First-principles data

Task: estimate the DFT (r2SCAN) result for Sr3In4Al2 in Cm, no. 8.
Answer: B_0 42 GPa

Task: estimate the r2SCANh result for In2BAs3O12 in P63/m, no. 176.
Answer: E_form -1.7 eV per atom

Q: What does DFT (r2SCAN) give for Sr3Ga2O6(101) in I4/mmm, no. 139?
A: The surface energy is 0.9 J m⁻².

Task: estimate the DFT (r2SCAN) result for SrTa4O11 in P6322.
Answer: E_form -3.2 eV per atom

Task: estimate the r2SCAN+rVV10 result for Y5AgTe4 in I4/m, no. 87.
Answer: calculated band-gap energy 0.0 eV

Task: estimate the DFT (r2SCAN) result for Ni5Ge in P4/mmm, no. 123 (remark: the magnetic order is undecided).
Answer: net magnetic moment μ 0.4 Bohr magnetons per atom

Q: What does DFT (r2SCAN) give for triclinic Mg2B2O5(10-2)?
A: The surface energy is 0.6 J m⁻².

Q: What does DFT (r2SCAN) give for the (110) surface of CaLaCrMoO6 in Pc (remark: may be polar)?
A: The surface energy is 1.5 J m⁻².

Q: What does hybrid DFT (HSE06) give for RbAgHfTe3 in P21/m, no. 11?
A: The E_form is -0.9 eV per atom.

Task: estimate the hybrid DFT (HSE06) result for K2PtC2 in P-3m1, no. 164.
Answer: calculated smallest direct gap 1.69 eV, ρ 4.09 g/cm³ and energy above the convex hull of competing phases -27 meV per atom

Task: estimate the DFT (r2SCAN) result for Pd2InSe3 in P-3m1.
Answer: ρ 7.38 g/cm³, energy above the convex hull of competing phases 54 meV per atom, cohesive energy E_c 3.49 eV per atom and density of states at the Fermi level 0.39 per eV per atom

Task: estimate the hybrid DFT (HSE06) result for parawollastonite (CaSiO3).
Answer: calculated smallest direct gap 6.73 eV

Task: estimate the AMSET without the carriers' screening of phonons (r2SCAN's bands fitted to HSE06's, with spin-orbit coupling) result for Cu2CdO4 in I41/a.
Answer: μ_e (AMSET, 600 K) 10 cm² V⁻¹ s⁻¹, peak n-type thermoelectric power factor S²σ at 600 K from AMSET 13.6 μW/(cm K²), Seebeck coefficient calculated with AMSET at 600 K and an electron concentration of 10¹⁹ cm⁻³ -459 μV/K, maximum figure of merit zT under electron doping at 600 K using an assumed lattice thermal conductivity 0.55, AMSET-calculated n-type mobility at 600 K along the axis with the second-highest mobility 13 cm² V⁻¹ s⁻¹ and polar optical phonon scattering rate of electrons in the pure crystal at 600 K 106.9 per ps

In experiments on SrMoO4 (I41/a), the volume is 14.59 Å³/atom (diffraction).
Task: estimate the DFT (r2SCAN) result for scheelite-type SrMoO4.
Answer: volume 15 Å³ per atom

Q: What does hybrid DFT (HSE06) give for Ba4Ta2O9 in C2/c, no. 15?
A: The net magnetic moment μ is 0.0 Bohr magnetons per atom.

Task: estimate the r2SCAN, for the best-conducting or the mean polarisation result for La2Y2O in P4/mmm, no. 123 (remark: above a zero of ε1 at 6.79 eV that is too damped to count).
Answer: lowest plasmon energy for the electric field along the most conductive direction or averaged over directions 9.17 eV

Task: estimate the Boltzmann equation in PBEsol result for Zn2AsI in I-42d, no. 122 (temperature: 300).
Answer: directionally averaged lattice thermal conductivity κ_l at room temperature from the phonon BTE with PBEsol force constants 1.46 W m⁻¹ K⁻¹, smallest principal value of the PBEsol BTE lattice thermal conductivity tensor at room temperature 1.41 W m⁻¹ K⁻¹, ratio of highest to lowest directional lattice thermal conductivity at room temperature from the Boltzmann transport equation with PBEsol 1.11, mean relative phonon linewidth at room temperature (BTE, PBEsol) 4.50 % and fraction of lattice thermal conductivity due to wave-like tunneling at room temperature from the Boltzmann transport equation with PBEsol 10.09 %

Q: What does DFT (PBEsol) give for Ba2Rh3 in P-3m1, no. 164?
A: The modulus of rigidity (G) is 9 GPa and the modulus of elasticity in tension is 24 GPa.

Task: estimate the DFT (r2SCAN) result for Ti4BN3 in Cmcm.
Answer: ρ 5.20 g/cm³, energy above the convex hull of competing phases 43 meV per atom, cohesive energy E_c 6.59 eV per atom and density of states at the Fermi level 0.44 per eV per atom

Q: What does DFT (r2SCAN) give for AcGe2(112) in I41/amd, no. 141?
A: The surface energy is 0.6 J m⁻².

Q: What does DFT (r2SCAN) give for RuP in P21/c?
A: The B_0 is 209 GPa.

Q: What does DFT (r2SCAN) give for garnet-type Sr3La2Ge3O12?
A: The volume is 15 Å³ per atom.

Task: estimate the DFT (r2SCAN) result for WNi6Al in P4/mmm.
Answer: E_form -0.2 eV per atom

Task: estimate the AMSET without the carriers' screening of phonons (r2SCAN's bands fitted to HSE06's, with spin-orbit coupling) result for AgGaTeSe in I212121, no. 24.
Answer: polar optical phonon (POP) fraction of intrinsic hole scattering at 600 K 92 %, thermoelectric power factor (PF) anisotropy ratio, best/worst axis, with hole doping optimized for the best axis (AMSET, T = 600 K) 1.3, (S²σ)_max for hole doping along the highest-PF axis (AMSET, T = 600 K) 13.3 μW/(cm K²), σ (p = 10¹⁹ cm⁻³, 600 K, AMSET) 36 S/cm and μ_p from AMSET at 600 K and 10¹⁹ holes/cm³ 23 cm² V⁻¹ s⁻¹

Task: estimate the DFT (r2SCAN) result for K4CdAs2 in R-3m, no. 166.
Answer: ρ 2.58 g/cm³, energy above the convex hull of competing phases -49 meV per atom and cohesive energy E_c 2.01 eV per atom

Task: estimate the HSE06, on the structure from r2SCAN+U, of the electrons alone, at long wavelengths result for Ca2V3O8 in C2/m, no. 12.
Answer: refractive index anisotropy (Δn) 0.389 and optical refractive index 2.082

Q: What does DFT (r2SCAN) give for PrAlO3 in R-3c, no. 167?
A: The E_form is -3.6 eV per atom.

Task: estimate the Boltzmann equation in r2SCAN+rVV10 result for In5SnSb3Te in P1, no. 1 (remark: without scattering by electrons).
Answer: highest-to-lowest directional ratio of lattice thermal conductivity κ_l at room temperature obtained by solving the BTE with r2SCAN force constants 1.04, r2SCAN BTE phonon thermal conductivity κ_ph in the direction of poorest heat conduction at room temperature 5.58 W m⁻¹ K⁻¹ and direction-averaged lattice thermal conductivity κ_L at room temperature from dispersion-corrected r2SCAN 5.7 W m⁻¹ K⁻¹

Q: What does DFT (r2SCAN) give for Cu2BeGeS4 in I-42m?
A: The maximum directional lattice thermal conductivity at room temperature from the Boltzmann transport equation with r2SCAN is 9.48 W m⁻¹ K⁻¹.

Task: estimate the hybrid DFT (HSE06) result for Ga2SiTe in I-42d, no. 122.
Answer: calculated smallest direct gap 1.56 eV

Task: estimate the PBEsol, on the structure from r2SCAN+U result for Gd2HgO4 in C2/m, no. 12.
Answer: optical dielectric constant ε_∞ (PBEsol) 5.05

Task: estimate the DFT (r2SCAN) result for Zr4TcZn3 in P4/mmm, no. 123.
Answer: signed spin polarisation of the current (majority +, minority −) 0.00 %, smallest principal value of the plasma frequency tensor 1.92 eV, maximum plasma frequency over all directions 3.33 eV, resistivity–mean free path product 21.9 10⁻¹⁶ Ω m², best-axis resistivity scaling figure of merit ρ_0 × λ 17.6 10⁻¹⁶ Ω m² and highest ρλ among the transport axes 43.5 10⁻¹⁶ Ω m²